DFT results

Within PBEsol0, beta-FeSi₂ (-3% isotropic strain within the (100) plane) is found to have a theoretical band gap Eg of 2.3 eV. As measured, unstrained FeSi2 (beta (orthorhombic), Cmce) has a band gap of 0.81 eV (single crystal, 70 K, optical transmission). Within HSE, Pb2SnTiO6 [P4/mmm] is found to have a theoretical band gap Eg of 3.1 eV.